r2SCAN+rVV10 run on Se₈Zr₅ (space group Cm) finished: formation energy = -1.5 eV per atom
r2SCAN+rVV10 run on Br₆Cs₂ErTl (space group P2₁/c) finished: density = 4.77 g/cm³, energy above competing phases = 17 meV/atom
r2SCAN+rVV10 run on NaRu(OH)6 (space group R-3), (21-31) surface (remark: perhaps lowered by a distortion) finished: surface energy = 0.6 J/m²
r2SCAN meta-GGA run on O₁₂SbSc₆ (space group R3̄) finished: density = 4.47 g/cm³, energy above competing phases = 52 meV/atom, cohesive energy = 6.48 eV/atom, states at Fermi level = 0.41 per eV per atom
r2SCAN meta-GGA run on BaCa₂FeLaMnNb₂O₁₂(111) surface (space group Cc) finished: surface energy = 1.0 J/m²
r2SCAN+rVV10 run on Ca2ZrS4 (space group Cmmm) finished: bulk modulus = 49 GPa
r2SCAN meta-GGA run on Cu₃GeO₅ (space group P1̄) finished: volume = 11 Å³ per atom
r2SCAN meta-GGA run on ZrNi4Ag (space group F-43m) finished: shear modulus = 91 GPa, Young's modulus = 235 GPa
r2SCAN+rVV10 run on Bi2VTe5 (space group Pm) finished: net magnetic moment = 0.0 μB per atom
r2SCAN meta-GGA run on Pd5Bi (space group C2/m) finished: formation energy = -0.2 eV per atom
r2SCAN+rVV10 run on La2NbO4 (space group I4/m) finished: formation energy = -3.3 eV per atom
r2SCAN+rVV10 run on ZrWS5 (space group P1) finished: density = 5.09 g/cm³, energy above competing phases = 29 meV/atom, cohesive energy = 5.44 eV/atom
r2SCAN meta-GGA run on CsGe₂K₂LiSi₂ (space group Pnma) finished: computed band gap = 1.8 eV
HSE06 hybrid DFT run on Ca₃N₂Pm₃SnTl (space group R3̄m) finished: bulk modulus in HSE06 = 68 GPa, shear modulus in HSE06 = 56 GPa, Young's modulus in HSE06 = 132 GPa
r2SCAN meta-GGA run on Ag2InAlO4 (space group Pbcn) finished: net magnetic moment = 0.0 μB per atom
r2SCAN+rVV10 run on Cd₃Te₄Tl₂(022̄1) surface (space group P3̄m1) finished: ionization potential = 4.8 eV
r2SCAN meta-GGA run on V2GaSn (space group Cmmm) finished: volume = 19 Å³ per atom
r2SCAN meta-GGA run on CuMoRh₂ (space group P2₁/m) finished: net magnetic moment = 0.0 μB per atom
HSE06 hybrid DFT run on Fe₂O₅P (space group C2/c) finished: volume = 11 Å³ per atom [measured: volume = 11.10 Å³/atom (diffraction)]
r2SCAN meta-GGA run on Li2Mn2GaTe5 (space group P1), (-111) surface finished: surface energy = 0.4 J/m²
r2SCAN+U run on AcCoO₃ (space group Pm3̄m) finished: largest atomic moment = 2.03 μB, magnetisation = 0.39 T, size of the spin polarisation at Fermi level = 100 %, lead of parallel spins over the best other order = 44 meV per magnetic atom
HSE06 hybrid DFT run on V2SiS4 (space group Fd-3m) finished: computed least direct gap = 1.71 eV
r2SCAN+rVV10 run on RuWO5 (space group Pnna) finished: largest atomic moment = 1.00 μB, magnetisation = 0.00 T, lead of parallel spins over the best other order = -50 meV per magnetic atom
r2SCAN meta-GGA run on GdIn₃O₆ (space group P2/c) finished: computed band gap = 2.1 eV